Calculated properties

Calculations on tetragonal Tl2ZnS4 (thallium zinc sulfide) [I-42m, #121] with the learned potential PET-MAD, at its own relaxed structure and not DFT's yield a volume by a learned potential of 25.37 Å³ per atom, a formation energy by a learned potential of -0.419 eV per atom and an energy above rivals by a learned potential of 67 meV per atom.
Calculations on tetragonal Rb2SrO4 (rubidium strontium oxide) [I-42d, #122] with the learned potential PET-MAD, at its own relaxed structure and not DFT's yield a volume by a learned potential of 18.91 Å³ per atom, a formation energy by a learned potential of -1.664 eV per atom and an energy above rivals by a learned potential of -40 meV per atom.
Calculations on CsBaAlF6 [R-3m] with the learned potential PET-MAD, at its own relaxed structure and not DFT's yield a volume by a learned potential of 16.67 Å³ per atom, a formation energy by a learned potential of -3.848 eV per atom and an energy above rivals by a learned potential of -16 meV per atom.
Calculations on HfOF2 [Ima2] with the learned potential PET-MAD, at its own relaxed structure and not DFT's yield a volume by a learned potential of 16.80 Å³ per atom, a formation energy by a learned potential of -3.925 eV per atom and an energy above rivals by a learned potential of 65 meV per atom.
Calculations on orthorhombic Na5InSe4 (sodium indium selenide) [I222, #23] with the learned potential PET-MAD, at its own relaxed structure and not DFT's yield a volume by a learned potential of 28.04 Å³ per atom, a formation energy by a learned potential of -1.161 eV per atom and an energy above rivals by a learned potential of 41 meV per atom.
Calculations on tetragonal MnBe2P2 (manganese beryllium phosphide) [P-4m2, #115] with the learned potential PET-OMATPES, at its own relaxed structure and not DFT's yield a volume by a learned potential of 15.59 Å³ per atom, a formation energy by a learned potential of -0.379 eV per atom and an energy above rivals by a learned potential of 58 meV per atom.
With the learned potential PET-MAD, at its own relaxed structure and not DFT's, we obtain for monoclinic CuGaS2 (copper gallium sulfide) [Cm, #8] a volume by a learned potential of 18.68 Å³ per atom, a formation energy by a learned potential of -0.684 eV per atom and an energy above rivals by a learned potential of 27 meV per atom. In experiments on CuGaS2 (I-42d), the volume is 18.72 Å³/atom (diffraction).
Calculations on orthorhombic Ba3CdZr4O12 (barium cadmium zirconium oxide) [Amm2, #38] with the learned potential PET-MAD, at its own relaxed structure and not DFT's yield a volume by a learned potential of 14.31 Å³ per atom, a formation energy by a learned potential of -3.426 eV per atom and an energy above rivals by a learned potential of 53 meV per atom.
With the learned potential PET-MAD, at its own relaxed structure and not DFT's, we obtain for rhombohedral Y4AsP2 [R-3m, #166] a volume by a learned potential of 26.13 Å³ per atom, a formation energy by a learned potential of -1.559 eV per atom and an energy above rivals by a learned potential of 45 meV per atom.